Task: estimate the MACE-MPA-0 (machine-learned potential) result for BeSO4 (I-4) (-2% uniaxial strain along [110]).
Answer: V/N 12.2 Å3/atom
Experimentally, unstrained BeSO4 (I-4) has a volume of 11.59 Å³/atom (diffraction).

Task: estimate the GW (G0W0@PBE) result for ordered Mg$_{0.5}$Zn$_{0.5}$O (#115) (+4.5% shear strain between [100] and [001]).
Answer: calculated minimum vertical band gap 3.515 eV
In the lab, Mg0.5Zn0.5O (alloy, P63mc) shows a band gap of 4.5 eV (film).

Task: estimate the r2SCAN result for orthorhombic PtSi (Pnma) (-2.25% biaxial strain in the (010) plane).
Answer: first-shell Pt bond distance (max.) 2.906 Å and lattice strain perpendicular to the (010) planes 2.523 %

Task: estimate the PBEsol result for Rb4PCl (P-6m2).
Answer: V/N 34.9 Å3/atom

Task: estimate the PBEsol result for Pt$_{3}$ZnO$_{6}$ (#65) (+1.5% uniaxial strain along [100]) (remark: doubtful: the gap is so narrow that the bands may be inverted).
Answer: electron band mass 0.61 m_e

Task: estimate the PET-OMat-S+D3(BJ) (machine-learned potential) result for CdMnSeTe (R3m) (remark: not the ground state).
Answer: V/N 29.2 Å3/atom

Q: What does r2SCAN give for HfTa$_{3}$O$_{8}$ (#65)?
A: The calculated band gap E$_{g}$ is 0.00 eV.

Task: estimate the MACE-MPA-0 (machine-learned potential) result for PtCu$_{4}$ (#71) (+2.4% biaxial strain in the (001) plane).
Answer: ΔE vs. the undeformed cell 10.12 meV atom⁻¹ and average in-plane stress (tensile positive) 5.147 GPa